{"compound": "Br5Cs3Mn", "space_group": "Cmcm", "method": "r2SCAN+rVV10", "formation energy [eV atom⁻¹]": -1.76}
{"compound": "6H-IrO3Sr", "space_group": "C2/c", "method": "r2SCAN", "density [g cm⁻³]": 8.57, "ΔE vs. competing phases [meV per atom]": 37, "cohesive energy [eV atom⁻¹]": 5.30}
{"compound": "Cl11CsNb4", "space_group": "Pmma", "method": "r2SCAN+rVV10", "computed smallest valence-to-conduction band separation at the same k-point [eV]": 0.64}
{"compound": "Cl6K2Mo", "space_group": "I4/mmm", "method": "HSE06", "computed smallest valence-to-conduction band separation at the same k-point [eV]": 1.47}
{"compound": "N2VW", "space_group": "P63/mmc", "method": "r2SCAN", "net magnetic moment μ [Bohr magnetons per atom]": 0.00}
{"compound": "TiTaMoB6", "space_group": "P-6m2", "method": "r2SCAN", "density [g cm⁻³]": 8.20, "cohesive energy [eV atom⁻¹]": 6.87, "total density of states (TDOS) at E_F [per eV per atom]": 0.37}
{"compound": "BiNa5Tl2", "space_group": "R3m", "method": "r2SCAN", "net magnetic moment μ [Bohr magnetons per atom]": 0.00}
{"compound": "Li5S4Sc", "space_group": "R-3m", "system": "non-spin-polarized", "method": "r2SCAN", "density [g cm⁻³]": 2.04, "cohesive energy [eV atom⁻¹]": 4.02}
{"compound": "Eu3PbS4", "space_group": "Cmmm", "method": "r2SCAN+U, with Eu²⁺ and U = 5 eV", "position of the lowest unoccupied 4f level (r2SCAN+U) [eV]": 10.5, "r2SCAN+U energy of the highest occupied 4f state [eV]": 0.4}
{"compound": "GeSTh", "space_group": "I4/mmm", "method": "r2SCAN", "bulk modulus K [GPa]": 105}
{"compound": "CuBS2", "space_group": "P21/c", "method": "HSE06", "computed electronic band gap [eV]": 2.55, "experiment": "CuBS2 (I-42d): band gap = 3.61 eV (powder, UV-Vis diffuse reflectance)"}
{"compound": "Mo3Co2Be18", "space_group": "Fd-3m", "method": "r2SCAN", "density [g cm⁻³]": 4.37, "cohesive energy [eV atom⁻¹]": 4.18, "total density of states (TDOS) at E_F [per eV per atom]": 0.534}
{"compound": "Co3Fe2", "space_group": "Pnma", "method": "PBE", "highest magnetic moment on any atom [μ_B]": 2.76, "net magnetization [T]": 2.16, "absolute spin polarisation at the Fermi level [%]": 62, "ferromagnetic stabilization energy relative to the lowest competing magnetic order [meV per magnetic atom]": 105}
{"compound": "KNaNb2O6", "space_group": "R3", "method": "r2SCANh", "net magnetic moment μ [Bohr magnetons per atom]": 0.00}
{"compound": "BiSeU", "space_group": "P4/nmm", "method": "r2SCAN", "remark": "the magnetic order is undecided", "net magnetic moment μ [Bohr magnetons per atom]": 0.98}
{"compound": "LiBC", "space_group": "P63/mmc", "method": "PBE", "formation energy [eV atom⁻¹]": -0.38}
{"compound": "Cl9Cr2O3Sc3", "space_group": "P-3", "method": "r2SCAN+rVV10", "V/N [Å^3/atom]": 19.2}
{"compound": "AsFe7", "space_group": "Im-3m", "method": "r2SCAN", "density [g cm⁻³]": 7.99, "cohesive energy [eV atom⁻¹]": 4.47, "total density of states (TDOS) at E_F [per eV per atom]": 0.418}
{"compound": "BiBr4O4Y3", "space_group": "P4mm", "method": "r2SCAN+rVV10", "bulk modulus K [GPa]": 41}
{"compound": "NaTl2Sb", "space_group": "P4/mmm", "method": "r2SCAN", "formation energy [eV atom⁻¹]": -0.16}
{"compound": "Cu2MnO3", "space_group": "Cmc21", "method": "r2SCAN", "formation energy [eV atom⁻¹]": -1.05}
{"compound": "SSiTe", "space_group": "I212121", "method": "B3LYP", "computed electronic band gap [eV]": 2.54}
{"compound": "Na3In2Sn2Bi", "space_group": "Cmcm", "method": "LDA", "formation energy [eV atom⁻¹]": -0.23}
{"compound": "AgCl2Cs", "space_group": "I-42d", "method": "r2SCAN", "formation energy [eV atom⁻¹]": -1.43}